Crystal	Space group	Method	Result	experiment
ZnCrMg₁₄	P6̄m2, no. 187	r2SCAN	shortest Mg–Mg distance 3.06 angstrom; minimum Mg–Zn interatomic distance 3.06 angstrom; minimum Mg–Cr interatomic distance 3.09 angstrom	-
ordered Sr₀.₈Ca₀.₂Se	I4/mmm, no. 139	HSE06	calculated Eg^dir 3.09 eV; calculated band gap with SOC 2.88 eV; calculated direct gap Eg,dir with spin-orbit coupling included 2.95 eV	-
Pb(OH)I	Pnma	r²SCAN shifted to the HSE06 gap	refractive index n (λ → ∞) 2.30; high-frequency dielectric constant ε∞ 5.30; n(589 nm) 2.43; optical anisotropy Δn in the long-wavelength limit 0.097; birefringence Δn at 589 nm 0.125; Abbe coefficient 13	-
SnCaSr	F4̄3m, no. 216	r²SCAN shifted to the HSE06 gap	refractive index n (λ → ∞) 3.17; high-frequency dielectric constant ε∞ 10.0; n(589 nm) 3.46; energy at which direct absorption first reaches 1 per micrometre 1.06 eV; calculated energy difference ΔE (absorption onset minus band gap) 0.01 eV; energy at which direct absorption first reaches 10 per micrometre 1.38 eV	-
PbAtBr2	C2/m	r²SCAN+rVV10 shifted to the HSE06 gap	real part of the refractive index for E ∥ b at 589 nm 2.16; index of refraction at 26° to the a-axis for a wavelength of 589 nm 2.23; refractive index at 589 nm at 47° to the c axis 2.98	-
Ti3Co5B2	P4/mbm	r2SCAN	V/N 10.8 Å³ per atom	volume = 10.95 Å³/atom (diffraction)
NiPt6Cu	P4/mmm	r²SCAN + spin-orbit coupling	mL(Ni) with spins along the c direction 0.031 μ_B; orbital magnetic moment of nickel with spins along the a axis 0.022 μ_B	-
Ba₃GeCl₂	Immm, no. 71	r²SCAN+rVV10	average Bader volume per Ba atom 30.9 Å³; average Bader volume per Ge atom 51.3 Å³; average Bader volume per Cl atom 34.5 Å³	-
ZnAuPd	I4mm, no. 107	r2SCAN	ωp 7.05 eV; rms electron group velocity at EF 9.49 ×10⁵ m/s; λ × ρ0 10.3 ×10⁻¹⁶ Ω m²; smallest principal plasma frequency 6.81 eV; plasma frequency along the direction where it is highest 7.50 eV; resistivity scaling figure of merit ρλ for the best axis 10.2 ×10⁻¹⁶ Ω m²	-
C₁₄H₁₅ClN₂	P2₁, no. 4	r²SCAN+rVV10	minimum H–N interatomic distance 1.02 angstrom; minimum C–H interatomic distance 1.08 angstrom; minimum C–N interatomic distance 1.15 angstrom; shortest C–C distance 1.38 angstrom; minimum C–Cl interatomic distance 1.74 angstrom	-
Mn4B2S6O25	P-3	r²SCAN+U	C15 0.2 GPa	-
GaCsSb₂	C2/c, no. 15	HSE06	calculated Eg^dir 0.83 eV; calculated band gap with SOC 0.53 eV; calculated direct gap Eg,dir with spin-orbit coupling included 0.79 eV	-
FeLaAs₂	Pmma, no. 51	r2SCAN	N(EF) 0.34 per eV per atom	-
Zn₂SrBaGe₂	P3̄m1, no. 164	r2SCAN	C11 114 GPa; C12 19.8 GPa; C13 26.5 GPa; C33 71.4 GPa; C44 33.8 GPa; C14 3.3 GPa	-
Nb₂MnCaN₄	Cmcm, no. 63	r2SCAN	orbital-resolved DOS at EF for Ca 3d (eV⁻¹ per Ca atom) 0.008; orbital-resolved DOS at EF for Mn 3d (eV⁻¹ per Mn atom) 0.076; orbital-resolved DOS at EF for Nb 4d (eV⁻¹ per Nb atom) 0.14; orbital-resolved DOS at EF for N 2p (eV⁻¹ per N atom) 0.025	-
PtPd₄Mg	Cmmm, no. 65	r2SCAN	C44 88.4 GPa; C55 73.4 GPa; C66 83.1 GPa	-